First-principles data

trigonal SiTaV (P3m1) / PET-MAD-S 1.6 (machine-learned potential) / bulk modulus K 166 GPa
trigonal Al2C2Mo3Ti (P3m1) / PBEsol / E_f -0.40 eV/atom
hcp osmium / PBE+SOC / electronic density of states near the Fermi level (within about 0.2 eV) 0.602 states/eV per atom / Fermi-surface average of vF 7.691 10⁵ m/s
cubic AlMoTiW (F-43m) / SevenNet-l3i5 (machine-learned potential) / lowest ω_opt(Γ) (< 0 if imaginary) 134.6 cm⁻¹
trigonal C2SiTi (P3m1), uniaxially strained by +2% along [0001] / HSE06 / theoretical minimum direct band gap 1.733 eV
CsCl-type ruthenium aluminide / PET-OMat-S (machine-learned potential) / cell volume per atom 13.6 Å3/atom [experimental value: volume 13.39 Å³/atom (diffraction)]
trigonal Al2GaN3 (P3m1) / PBE / E_f -1.08 eV/atom
HgCdS2 (P3m1) / PET-MAD-S 1.6 (machine-learned potential) / cell volume per atom 25.8 Å3/atom
rhombohedral dibarium nitride (R-3m), (0001) plane strained biaxially by +2.4%, remaining dimensions unchanged / r2SCAN / electronic density of states near the Fermi level (within about 0.2 eV) 0.467 states/eV per atom / Fermi-surface average of vF 3.439 10⁵ m/s / directionally averaged bare plasma frequency 2.126 eV / free-carrier plasma energy in the ab plane 2.583 eV / Drude plasma frequency for light polarized along c 0.452 eV / direction-averaged ρλ 43.88 10⁻¹⁶ Ω m²
hcp yttrium, (0001) plane strained biaxially by +0.5% / PBEsol / lowest ω_opt(Γ) (< 0 if imaginary) 91.01 cm⁻¹ / phonon resistivity ρph perpendicular to c at T = 300 K 68.95 uOhm cm / ρc (phonon-limited, 300 K) 30.73 uOhm cm / total EPC strength λ 0.639 / electronic mean free path at T = 300 K 2.283 nm [experimental value: unstrained Y (hexagonal, P63/mmc): resistivity 71.6 μΩ cm (single crystal, in the basal plane, 298 K); unstrained Y (α, P63/mmc): resistivity 35.5 μΩ cm (single crystal, along c, 298 K), electron–phonon coupling constant 0.3]
B2PN (Cm) / PBEsol / hole effective mass mh* harmonically averaged over directions 0.466 mₑ / Voigt–Reuss–Hill shear modulus 199.2 GPa / modulus of elasticity (Hill average) 463.1 GPa / frequency of the highest optical mode at Γ in the computed cell 977.2 cm⁻¹ / mixing enthalpy with respect to P63mc BN and P63mc BP 514.0 meV per atom / VRH Poisson's ratio 0.163
tetragonal B2Co2La (I4/mmm), uniaxially strained by +3% along [001] / PBEsol / electron-phonon resistivity at 300 K 21.9 uOhm cm [experimental value: unstrained B2Co2La (I4/mmm): resistivity 70 μΩ cm (polycrystal, 300 K, DC four-probe)]
zinc-blende ZnSe (F-43m), +1% biaxial strain in the (110) plane / PBEsol / Voigt–Reuss–Hill shear modulus 28.66 GPa / modulus of elasticity (Hill average) 74.53 GPa / energy relative to the unstrained structure 1.228 meV per atom / mean in-plane stress σ∥ (positive = tensile) 1.149 GPa / VRH Poisson's ratio 0.300 [experimental value: unstrained ZnSe (F-43m): shear modulus 29 GPa (polycrystal, 298 K), Young's modulus 68.9 GPa (CVD material); unstrained ZnSe (sphalerite, F-43m): Poisson's ratio 0.28 (CVD material)]
rock-salt magnesium sulfide, (001) plane strained biaxially by +2%, remaining dimensions unchanged / PBE+D3(BJ) / energy relative to the unstrained structure 8.423 meV per atom / mean in-plane stress σ∥ (positive = tensile) 3.540 GPa
cubic CuZn (Fd-3m) / r2SCAN / cell volume per atom 12.5 Å3/atom [experimental value: CuZn (Pm-3m): volume 12.77 Å³/atom (diffraction)]
cubic Cu2InZr (Fm-3m) / PBEsol (remark: without LO-TO splitting) / highest optical phonon frequency at Γ 193 cm⁻¹
trigonal AlCuPt (P3m1) / r2SCAN / E_f -0.37 eV/atom
zinc-blende ZnO, at 12 GPa / PBEsol / length of lattice vector a 4.446 Å / calculated density 6.150 g/cm^3 / average nearest-neighbor distance 1.925 Å / shortest O–X distance (X in the first shell) 1.925 Å / longest O bond length in the first coordination shell 1.925 Å / volume change -6.742 % [experimental value: ZnO (hexagonal, P63mc) at ambient pressure: density 5606 kg/m³ (293 K); ZnO (zinc-blende, F-43m) at ambient pressure: a = 4.47 Å]
w-BN (P63mc) / PET-OMAD-S (machine-learned potential) / Voigt–Reuss–Hill shear modulus 360.9 GPa / modulus of elasticity (Hill average) 814.5 GPa / C11 881.1 GPa / C12 164.2 GPa / C13 47.62 GPa / C33 1008 GPa [experimental value: BN (cubic, F-43m): shear modulus 409 GPa; BN (hexagonal, P63/mmc): Young's modulus 35 GPa (ceramic, hot-pressed, perpendicular to pressing direction)]
trigonal GaHSnSr (P3m1), (0001) plane strained biaxially by -0.8% / PBE+D3(BJ) / cell volume per atom 21.5 Å3/atom [experimental value: unstrained GaHSnSr (P3m1): volume 22.59 Å³/atom (diffraction)]
rhombohedral calcium cyanamide (R-3m), uniaxially strained by +3% along [0001] / revPBE / theoretical minimum direct band gap 4.152 eV
tetragonal AlCuTi2 (P4/mmm) / PBE / E_f -0.23 eV/atom
tetragonal HgN2Sr2 (I4/mmm) / PBEsol / cell volume per atom 19.7 Å3/atom
LiZnN (F-43m) / PBEsol (remark: without LO-TO splitting) / highest optical phonon frequency at Γ 481 cm⁻¹